{"formula": "Y2SnS", "sg": "R-3m", "xc": "PET-OMAD-S (machine-learned potential)", "mean atomic volume [Å³/atom]": 23.8}
{"formula": "CrAsS4", "sg": "C2/m", "xc": "r²SCAN+rVV10", "magnetic moment per atom [μB per atom]": 0.44}
{"formula": "Ga2NP", "sg": "R3m", "xc": "HSE06", "mean atomic volume [Å³/atom]": 15.6}
{"formula": "RbBe2BO3F2", "sg": "R32", "case": "on the lattice of KBe2BO3F2", "xc": "PBEsol", "avg. NN distance rNN [angstrom]": 1.595, "Rb-site bond length averaged over the 6 nearest neighbours [angstrom]": 2.765}
{"formula": "MgZn3Se3Te", "sg": "P3m1", "case": "-1% biaxial strain in the (11-20) plane", "xc": "HSE06", "mean atomic volume [Å³/atom]": 25.1}
{"formula": "SrAu2Ga", "sg": "R-3m", "xc": "r2SCAN", "mean atomic volume [Å³/atom]": 23.7}
{"formula": "Sc3CoIn2", "sg": "P4/mmm", "case": "-1.2% biaxial strain in the (110) plane", "xc": "PET-OMat-S (machine-learned potential)", "mean atomic volume [Å³/atom]": 19.8}
{"formula": "Pd2InAl", "sg": "P4/mmm", "xc": "PBEsol", "lowest zone-centre optic mode frequency (negative when imaginary) [1/cm]": 89.19, "ab-plane electron-phonon resistivity at 300 K [μΩ-cm]": 8.730, "phonon-limited resistivity along the c axis at 300 K [μΩ-cm]": 9.693, "λ": 0.389, "electron mean free path λ (300 K) [nm]": 11.85}
{"formula": "Rb2KTcO4", "sg": "I-4", "case": "at 2.5 GPa", "xc": "r2SCAN", "mean atomic volume [Å³/atom]": 18.7}
{"formula": "HfCuGaAl", "sg": "Pmmm", "xc": "LDA", "calculated Eg [eV]": 0.00}
{"formula": "wurtzite InAs", "sg": "P6_3mc", "xc": "r2SCAN", "remark": "doubtful: two programs disagree under PBEsol", "mean linear thermal expansivity at 300 K [10⁻⁶/K]": 5.237, "experiment": "InAs (zincblende, F-43m): linear thermal expansion coefficient = 4.5 10⁻⁶/K (300 K)"}
{"formula": "ZrRh2", "sg": "P6_3/mmc", "xc": "r²SCAN+rVV10", "mean atomic volume [Å³/atom]": 15.9}
{"formula": "karrooite (MgTi2O5)", "sg": "Cmcm", "xc": "PBEsol+DMFT", "calculated Eg [eV]": 4.24, "experiment": "band gap = 3.6 eV (298 K)"}
{"formula": "GaAlB2Sb4", "sg": "Pmm2", "case": "+2% biaxial strain in the (001) plane", "xc": "SCAN", "remark": "doubtful: the gap is so narrow that the bands may be crossed or inverted", "calculated Eg [eV]": 0.02}
{"formula": "Ti2GaN MAX phase", "xc": "PBEsol", "ab-plane electron-phonon resistivity at 300 K [μΩ-cm]": 19.94, "phonon-limited resistivity along the c axis at 300 K [μΩ-cm]": 21.14, "λ": 0.257, "electron mean free path λ (300 K) [nm]": 8.621}
{"formula": "SrAu2As2", "sg": "I4/mmm", "xc": "PET-OMAD-S (machine-learned potential)", "remark": "without LO-TO splitting", "highest optical phonon frequency at Γ [1/cm]": 192}
{"formula": "MgNi2Ga", "sg": "P4/mmm", "xc": "HISS", "remark": "doubtful: it relaxed to a cell whose proportions differ from the given one's by over 8%", "mean atomic volume [Å³/atom]": 12.4}
{"formula": "TaTiMo3", "sg": "I4mm", "xc": "PBEsol", "remark": "without LO-TO splitting", "highest optical phonon frequency at Γ [1/cm]": 279}
{"formula": "Al3As2Sb", "sg": "Imm2", "xc": "SCAN+rVV10", "E_f [eV atom⁻¹]": -0.43}
{"formula": "Ta3W2", "sg": "I4/mmm", "xc": "r2SCAN", "cell parameter a [angstrom]": 3.239, "unit-cell edge length c [angstrom]": 16.23, "mass per unit volume [g/cc]": 17.76, "avg. NN distance rNN [angstrom]": 2.779}
{"formula": "RbScTe2", "sg": "R-3m", "case": "+1% uniaxial strain along [1-100]", "xc": "r2SCAN", "total (electronic + ionic) dielectric constant": 13.9}
{"formula": "beta-InSe", "case": "+2% uniaxial strain along [1-100]", "xc": "optB88-vdW", "strain energy [meV atom⁻¹]": 1.925, "σ (uniaxial, tension positive) [GPa]": 0.984}
{"formula": "ZnTe", "sg": "P4_2/mnm", "xc": "Stillinger-Weber (force field)", "mean atomic volume [Å³/atom]": 31.3, "experiment": "ZnTe (F-43m): volume = 28.08 Å³/atom (diffraction)"}
{"formula": "InBNP", "sg": "P3m1", "xc": "r2SCAN", "lowest zone-centre optic mode frequency (negative when imaginary) [1/cm]": 134.8}